Formula, Space group, Theory, Elastic-constant Debye temperature T_D [K], measured
HfVO4, I41md, DFT (PBE), 546.5, -
NaNbO3, Amm2, DFT (PBEsol), 467.1, -
K2GeBr6, Fm-3m, PET-OMat-S (machine-learned potential), 118.4, -
Zr, Fm-3m, CHGNet 0.3.0 (machine-learned potential), 135.5, Zr (P63/mmc): Debye temperature 291 K (compiled low-temperature limit)
Cd2BeSSe2, I-4m2, DFT (r2SCAN), 251.5, -
CoCuAl2, P4/mmm, DFT (PBE), 473.1, -
beta-Co, -, DFT (PBEsol), 545.4, Debye temperature 410 K (cubic)
InAl3As3Sb, Ima2, SevenNet-0 (machine-learned potential), 259.3, -
BaSnZr2O6, Pmm2, DFT (PBEsol), 442.7, -
Mg2TiSiO6, R3, DFT (PBEsol), 799.9, -
P3Sb, Pm, DFT (PBEsol), 301.8, -
ZrVC2, P4/mmm, DFT (PBEsol), 794.0, -
L12 Fe3Au, -, WC, 308.0, -
BaTiS3, R3m, DFT (PBEsol), 338.7, -
LiBS2, P3m1, DFT (LDA), 422.2, -
SrMgO2, Pnma, DFT (PBE), 443.5, -
WN, P6_3mc, DFT (PBEsol), 342.0, -
SiGe, P-6m2, GFN1-xTB (tight binding), 378.5, -
Al3PAsSb, Imm2, PET-OMAD-S+D3(BJ) (machine-learned potential), 348.3, -
Ge, Cmcm, Tersoff (force field), 293.3, Ge (Fd-3m): Debye temperature 374 K
wurtzite InP, P63mc, DFT (PBE), 290.0, "InP (zincblende, F-43m): Debye temperature 321 K (300 K)"
Al4PAs2Sb, Pm, PET-MAD-S 1.6 (machine-learned potential), 374.0, -
ZrO2, Pca2_1, rigid-ion Morse (force field), 747.6, -
InAl5P6, Cm, PET-OMAD-S (machine-learned potential), 442.4, -